Simulation summary

BaSrCaSnO [Pmm2], 2 + 2 superlattice
functional: r2SCAN
volume: 27.8 Å³ per atom

orthorhombic PNCl2 [No. 36]
functional: rev-vdW-DF2
volume: 22.7 Å³ per atom
experimental value: PNCl2 (Pnma): volume 22.48 Å³/atom (120 K, diffraction)

monoclinic ordered Ba0.5Sr0.5CaAg [No. 12], 2:2 superlattice
functional: PBEsol
volume: 33.7 Å³ per atom

rhombohedral CdTi2Si [No. 166]
functional: PET-OMAD-S (machine-learned potential)
volume: 18.0 Å³ per atom

monoclinic LaCl2I [No. 11]
functional: MACE-MPA-0 (machine-learned potential)
volume: 31.1 Å³ per atom

orthorhombic KNbO3
functional: PBEsol
volume: 12.8 Å³ per atom
experimental value: volume 12.94 Å³/atom (diffraction)

K2BrCl [P4/nmm], 2 + 2 superlattice
functional: PET-OMat-S (machine-learned potential)
volume: 35.2 Å³ per atom

monoclinic MgMnMo2O8 [No. 3], 1:1 superlattice
functional: PBEsol
volume: 10.8 Å³ per atom

AgCuAuInBi2 [Pmm2], 1 + 1 superlattice
functional: PET-OMat-S (machine-learned potential)
volume: 24.5 Å³ per atom

tetragonal BaMg2AuZn [No. 107]
functional: HSE06
volume: 26.1 Å³ per atom

AlGaTeSSe [Pc], 2 + 2 superlattice
functional: r2SCAN
volume: 28.8 Å³ per atom

cubic MoCr2 [No. 227]
functional: PBEsol
volume: 12.7 Å³ per atom

AlB2-type HfB2
functional: TM
volume: 9.7 Å³ per atom
experimental value: volume 9.90 Å³/atom (diffraction)

hexagonal TlInSb4 [No. 191], 2:2 superlattice
functional: PBEsol
volume: 27.3 Å³ per atom

orthorhombic Ti3Te [No. 63]
functional: PET-OMAD-S (machine-learned potential)
volume: 18.0 Å³ per atom

Au4CuIn [Cmmm]
functional: PET-OMat-S (machine-learned potential)
volume: 17.8 Å³ per atom